Calculated properties

Zn$_{2}$PI (I-42d) | r²SCAN | V/N 25.7 Å3/atom
Cs$_{2}$Ag$_{3}$I$_{7}$ (Pm) | HSE06 | calculated smallest direct band-gap energy E$_{g}$,dir 1.75 eV
RbLiCd2Bi2 (P-3m1), temperature: 300, doping: 20 | r²SCAN with spin-orbit coupling | conductivity effective mass at an electron concentration of 10²⁰ cm⁻³ and 300 K 0.18 m_0 | n-type PF_max (300 K, τ = 10 fs) 6.3 μW/(cm K²) | (S²σ)_max for electron doping along the highest-PF axis (CRTA, τ = 10 fs, T = 300 K) 9.5 μW/(cm K²) | conductivity effective mass at a hole concentration of 10²⁰ cm⁻³ and 300 K 0.32 m_0 | maximum p-type power factor at 300 K (τ = 10 fs) 21.2 μW/(cm K²) | (S²σ)_max for hole doping along the highest-PF axis (CRTA, τ = 10 fs, T = 300 K) 29.2 μW/(cm K²)
LaNi3H6 (R-3m) | r²SCAN | V/N 8.3 Å3/atom
Th2PdC2 (I4/mmm) | r²SCAN with the coupling to phonons | γ (r2SCAN) 2.99 mJ/(mol K²)
Ti$_{2}$O$_{3}$(CNO)$_{2}$ (P-1) | r²SCAN+D4 | formation energy per atom -1.29 eV/atom
SrPb(CO$_{3}$)$_{2}$ (R3m) | at 0 K, r²SCAN | largest component of the clamped Pockels tensor 6.97 pm/V | highest clamped EO figure of merit n³r 48.3 pm/V | maximum clamped electro-optic figure of merit n³r/ε (ε along the field) 2.77 pm/V
NaIr$_{2}$Si$_{2}$ (I4/mmm) | linear response in r²SCAN | e-ph coupling parameter λ from the r²SCAN meta-GGA 0.44
LuPd2B2C (I4/mmm) | r²SCAN | formation energy per atom -0.48 eV/atom
K$_{2}$TiTeO$_{6}$ (Fm-3m) | r²SCAN | conduction-band density of states effective mass 0.92 m_0 | minimum directional electron effective mass 0.45 m_0 | maximum directional electron effective mass 0.45 m_0 | energy separation to the next conduction band at the CBM 0.93 eV | m*$_{DOS}$,h 7.03 m_0 | m$_{h}$* along the lightest direction 1.86 m_0
211 MAX phase Ti$_{2}$AlC | a learned potential, quasi-harmonic to first order, on a structure that the potential relaxed and DFT didn't | linear thermal expansion coefficient α$_{c}$ at 300 K calculated with a machine learning interatomic potential 7.1 10⁻⁶/K [experimental value: linear thermal expansion coefficient = 10 10⁻⁶/K (211 MAX phase, along c, high-temperature diffraction)]
CaGaAl (P-6m2) | r²SCAN | magnetic moment 0.00 Bohr magnetons per atom
CsZnSb (P2$_{1}$/c) | HSE06 | calculated smallest direct band-gap energy E$_{g}$,dir 1.34 eV
U$_{4}$NiGa$_{12}$ (Im-3m) | r²SCAN | volumetric mass density 9.78 g/cm^3 | E$_{compound}$ − E$_{competing}$ phases -26 meV atom⁻¹ | cohesive energy 4.00 eV/atom | N(E$_{F}$) 0.37 per eV per atom
NaBaInAs2 (C2/m) | HSE06 | calculated energy gap 1.61 eV
LiMgCdIn (I4/mmm) | r²SCAN | formation energy per atom -0.20 eV/atom
Nb$_{5}$Pd$_{4}$P$_{4}$ (I4/m) | r²SCAN+rVV10 | formation energy per atom -0.84 eV/atom
KMo$_{3}$Se$_{3}$ (P6$_{3}$/m), wavelength: 633, thickness: 10 | r²SCAN+rVV10 | minimum principal-axis plasma energy ħω_p,min 0.04 eV | width of the transparency window above the lowest plasmon 1.10 eV | power reflection coefficient at 633 nm 35 % | quasi-static Q$_{LSPR}$ (−ε$_{1}$/ε$_{2}$) at 633 nm 0.00 | L* 69 | a* -2
LaBN (C2/m) | r²SCAN | formation energy per atom -1.23 eV/atom
VCo (Pm-3m) | r²SCAN | maximum local magnetic moment 1.56 μ_B | saturation magnetization 0.95 T | magnitude of the spin polarization at the Fermi level 63 % | E(lowest non-FM order) − E(FM) 77 meV per magnetic atom
BaGe$_{2}$ (barium digermanide) (Cmcm) | r²SCAN | V/N 29.0 Å3/atom [experimental value: BaGe2 (I41/amd): volume = 27.93 Å³/atom (diffraction)]
CaIr3BeB (P-6m2) | isotropic Eliashberg theory in PBEsol | superconducting transition temperature from isotropic Eliashberg theory 0.2 K
RaI$_{2}$ (radium iodide) (Fm-3m) | r²SCAN+rVV10 | volumetric mass density 5.35 g/cm^3 | E$_{compound}$ − E$_{competing}$ phases 33 meV atom⁻¹ | cohesive energy 3.56 eV/atom [experimental value: RaI2 (BaI2 type, orthorhombic, Pnma): density = 5.83 g/cm³ (X-ray diffraction)]
EuSnCl4 (P4/mmm) | r²SCAN+rVV10 (remark: the magnetic order is undecided) | magnetic moment 1.17 Bohr magnetons per atom
La3TlN (Pm-3m) | r²SCAN | volumetric mass density 7.80 g/cm^3 | E$_{compound}$ − E$_{competing}$ phases -108 meV atom⁻¹ | cohesive energy 4.72 eV/atom | N(E$_{F}$) 0.44 per eV per atom
B$_{2}$O$_{3}$ (boron trioxide) (Fdd2) | r²SCAN, of the electrons alone, at long wavelengths | index of refraction 1.563 | birefringence 0.185 [experimental value: B2O3 (amorphous): refractive index = 1.485 (at 589 nm); B2O3 (hexagonal, P3121): size of the birefringence = 0.033]
AuBaLiSb2 (P4/nmm, tetragonal) | r²SCAN | volumetric mass density 7.18 g/cm^3 | E$_{compound}$ − E$_{competing}$ phases 34 meV atom⁻¹ | cohesive energy 3.24 eV/atom | N(E$_{F}$) 0.35 per eV per atom
Na$_{2}$Sr$_{2}$Hg (I4/mmm) | r²SCAN | calculated energy gap 0.00 eV
ScHS (P-6m2) | r²SCAN+D4 | conduction-band density of states effective mass 1.68 m_0 | smallest vertical gap to the next band up among states near the conduction band edge 0.00 eV | minimum directional electron effective mass 0.65 m_0 | maximum directional electron effective mass 2.75 m_0 | energy separation to the next conduction band at the CBM 0.00 eV | m*$_{DOS}$,h 0.22 m_0
SrSn$_{2}$N$_{2}$ (R3m) | r²SCAN | formation energy per atom -0.25 eV/atom
CaPbSn (R3m) | PBEsol, at 300 K with vibrations | mean atomic volume at T = 300 K from the PBEsol functional with lattice vibrations 32.23 Å3/atom
Ti$_{2}$ReGa (Fm-3m) | r²SCAN | formation energy per atom -0.48 eV/atom